Simulation summary

| crystal | space group | system | experiment | functional | remark | result |
|---|---|---|---|---|---|---|
| titanium (Ti) | P6/mmm | -0.5% strain applied along the [11-20] axis | - | PET-OMAD-S (machine-learned potential) | without LO-TO splitting | highest optical phonon frequency at Γ 205 cm^-1 |
| Ti2CO2 | I-4m2 | - | - | LDA+U | - | volume per atom 12 A^3/atom |
| HfSeTe | - | sheet, biaxial in-plane strain ε = +1.5% | - | PET-OMat-S (machine-learned potential) | without LO-TO splitting | highest optical phonon frequency at Γ 197 cm^-1 |
| Ge2MgO5W | P3m1 | - | - | rVV10 | - | volume per atom 14 A^3/atom |
| SrPbF4 | P4/nmm | - | - | PET-MAD-S 1.6+D3(BJ) (machine-learned potential) | - | volume per atom 16 A^3/atom |
| octalithium plumbate (Li8PbO6) | R-3 | - | volume 9.24 Å³/atom (diffraction) | WC | - | volume per atom 10 A^3/atom |
| Ba2ZrTiO6 | P4/mmm | -2% biaxial strain in the (001) plane | - | SevenNet-0 (machine-learned potential) | - | volume per atom 14 A^3/atom |
| Cd2SeTe | P3m1 | - | - | Stillinger-Weber (force field) | - | volume per atom 31 A^3/atom |
| B1 zinc(II) oxide | - | +3% equibiaxial strain in (001) | unstrained ZnO (P63mc): volume 11.90 Å³/atom (298 K, diffraction) | rigid-ion Morse (force field) | - | volume per atom 9 A^3/atom |
| Ge6Se5Te | Cm | -1.2% strain applied along the [001] axis | - | MACE-MPA-0 (machine-learned potential) | - | volume per atom 24 A^3/atom |
| Sc4InN5 | R-3m | +1.5% biaxial strain in the (0001) plane | - | PET-MAD-S 1.6 (machine-learned potential) | - | strain energy E_s 7.327 meV per atom; average in-plane stress (σ_xx + σ_yy)/2 (tensile > 0) 6.590 GPa |
| Gd2O3 | P-4m2 | - | Gd2O3 (Ia-3): volume 15.80 Å³/atom (293 K, diffraction) | rigid-ion Morse (force field) | - | volume per atom 18 A^3/atom |
| gadolinium bismuthide (GdBi) | Fm-3m | -1.6% equibiaxial strain in (111) | - | DFT (PBEsol) | - | volume per atom 31 A^3/atom |
| CHfNZr | P4/mmm | - | - | DFT (PBEsol) | - | volume per atom 12 A^3/atom |
| BiGe2Sb3Te8 | Pm | -1.6% equibiaxial strain in (001) | - | rev-vdW-DF2 | - | maximum first-shell Te–neighbour separation r_max 3.257 Å; out-of-plane strain ε_⊥ for the (001) orientation 1.851 % |
| WCoGe (tungsten cobalt germanide) | P-62m | (10-10) biaxial strain, ε_∥ = -3%, ε_⊥ = 0 | - | DFT (PBEsol) | doubtful | strain energy E_s 44.20 meV per atom |
| CdZnTe2 (cadmium zinc telluride) | P-4m2 | +2.4% equibiaxial strain in (110) | - | DFT (PBE) | - | effective mass of electrons 0.07 m0 |
| Ge6PbSn | P3m1 | - | - | DFT (PBE) | - | volume per atom 28 A^3/atom |
| B3PAsSb | P3m1 | - | - | DFT (LDA) | without LO-TO splitting | highest optical phonon frequency at Γ 772 cm^-1 |
| InScO3 (indium scandium oxide) | R-3c | - | - | DFT (PBEsol) | - | K_0 156 GPa |
| sodium germanate (Na2GeO3) | Cmc21 | - | - | DFT (LDA) | - | calculated band-gap energy 3.2 eV |
| intermetallic Fe5Pt2Ni4Ag | Pmm2 | shear strain of +2.25% between the [010] and [001] directions | - | DFT (PBEsol) | - | net magnetic moment μ 1.4 μB per atom |
| CNNbW | Pmm2 | shear strain of +2.25% between the [010] and [001] directions | - | DFT (PBE) | - | DOS near E_F (about ±0.2 eV) 0.116 states/eV per atom; strain energy E_s 3.640 meV per atom; shear stress σ_s 4.697 GPa |
| LaYGeI2 | - | sheet | - | DFT (r2SCAN) | - | hole effective mass m_h* harmonically averaged over directions 0.545 m0 |